We ran DFT-PBEsol on hexagonal silver telluride (P6$_3$/mmc, no. 194) and found that its calculated band gap is 0.00 eV. When Ag2Te (P21/c) is measured, the band gap is 0.05 eV.